Computed values

| Formula | Symmetry | System | Functional | Calculated width of the largest electronic gap close to EF [eV] | Calculated energy separation between the highest filled and lowest empty states [eV] | lab value |
|---|---|---|---|---|---|---|
| KAgCdS2 | P2/c, No. 13 | neutral Cd vacancy, 30-atom supercell | PBEsol | 1.621 | 1.621 | undoped KAgCdS2 (alloy, P-3m1): band gap = 1.92 eV (diffuse reflectance) |